{"compound": "Hf2Zr4Ga3O3", "space_group": "P1", "method": "hybrid DFT (HSE06)", "formation energy from the elements [eV per atom]": -1.44}
{"compound": "monoclinic CdAlGeN3", "space_group": "P21, no. 4", "method": "DFT-PBEsol", "bulk modulus B0 [GPa]": 175}
{"compound": "cubic VTlF3", "space_group": "Pm-3m, no. 221", "method": "DFT (r2SCAN)", "cell volume per atom [Å3/atom]": 14.6}
{"compound": "monoclinic CaBi2O4", "space_group": "C2/m, no. 12", "method": "rVV10", "cell volume per atom [Å3/atom]": 17.3}
{"compound": "monoclinic MoSnS2Se2", "space_group": "Pm, no. 6", "method": "BEEF-vdW", "cell volume per atom [Å3/atom]": 25.4}
{"compound": "PtTe", "space_group": "R-3m", "method": "HSE06+D3(BJ)", "remark": "without LO-TO splitting", "maximum zone-center phonon frequency (no LO-TO splitting) [cm^-1]": 198, "measured": "PtTe (R-3m): highest zone-centre phonon 185.1 cm⁻¹ (film, Raman)"}
{"compound": "chalcopyrite copper indium ditelluride", "system": "-0.5% (110) biaxial strain", "method": "PET-OMAD-S (machine-learned potential)", "ΔE vs. the undeformed cell [meV per atom]": 0.387, "mean in-plane stress σ∥ (positive = tensile) [GPa]": -0.417}
{"compound": "orthorhombic nitrosyl fluoride", "space_group": "P212121, no. 19", "method": "DFT (LDA)", "cell volume per atom [Å3/atom]": 12.7}